DFT results

At the r2SCAN+D4 level, molybdenum ditelluride (MoTe2) [C2/m] shows an E_form of -0.3 eV atom⁻¹. When MoTe2 (P21/m) is measured, the formation enthalpy is -84 kJ/mol, or -0.2902 eV/atom (powder, 298.15 K, quoted from O'Hare and Hope).
According to r2SCAN+rVV10, MgCd2Sb2 [I41/acd] has an E_form of -0.2 eV atom⁻¹.
According to r²SCAN, CaGa2AlON3 [R3m] has an E_form of -1.5 eV atom⁻¹.
At the r²SCAN level, Zr3NbO3NS4 [P21] shows an E_form of -2.3 eV atom⁻¹.
According to PBE0, ordered Hf0.5Zr0.5O2 [Pmma] has an E_form of -3.6 eV atom⁻¹.
According to r²SCAN, Hf5O2N5 [C2/m] has an E_form of -2.3 eV atom⁻¹.
At the r²SCAN level, YAg3OIBr3 [P4/nmm] shows an E_form of -1.3 eV atom⁻¹.
According to r²SCAN, ordered GeSe0.75S0.25 [R3m] has an E_form of -0.2 eV atom⁻¹.
At the r²SCAN level, strontium carbide (SrC2) [Cmce] shows an E_form of -0.1 eV atom⁻¹. In the lab, SrC2 (tetragonal, I4/mmm) shows a formation enthalpy of -84.5 kJ/mol, or -0.292 eV/atom (298 K).
According to r²SCAN, CuAl3Se [R-3m] has an E_form of -0.3 eV atom⁻¹.
At the r²SCAN level, Li2Ca3NiO6 [C2/m] shows an E_form of -2.2 eV atom⁻¹.
At the r2SCAN+D4 level, LiBiI4 [P2/m] shows an E_form of -0.8 eV atom⁻¹.